Calculated properties

Fe-Co-Ni compound Fe2Co3Ni3 (#99) | DFT (PBEsol) | a: 3.488 angstrom | lattice parameter c: 6.961 angstrom | mass per unit volume: 9.111 g/cm^3 | mean NN distance: 2.454 angstrom
La3PbVO8 (lanthanum lead vanadium oxide) (#63) | PBE+U | a: 5.917 angstrom | b: 18.20 angstrom | lattice parameter c: 7.938 angstrom [measured: a = 5.886, b = 17.938, c = 7.908 Å (293 K, diffraction, on the paper's own axes)]
α-caesium lead bromide, +1% biaxial strain parallel to (111) | DFT (PBE) | a: 6.021 angstrom | mass per unit volume: 4.413 g/cm^3 | mean NN distance: 3.253 angstrom | min. Pb–1NN distance: 3.010 angstrom | maximum distance from Pb to its first-shell neighbors: 3.010 angstrom | lattice strain perpendicular to the (111) planes: -1.279 % [measured: unstrained CsPbBr3 (orthorhombic, Pnma): density = 4.86 g/cm³; unstrained CsPbBr3 (perovskite, Pm-3m): a = 5.874 Å (high-temperature form)]
Pb3SnS2Se2 (Pmmm), -2% uniaxial strain along [100] | DFT (PBE) | a: 4.218 angstrom | b: 6.076 angstrom | lattice parameter c: 8.710 angstrom | mass per unit volume: 7.160 g/cm^3 | mean NN distance: 3.016 angstrom | min. Pb–1NN distance: 3.024 angstrom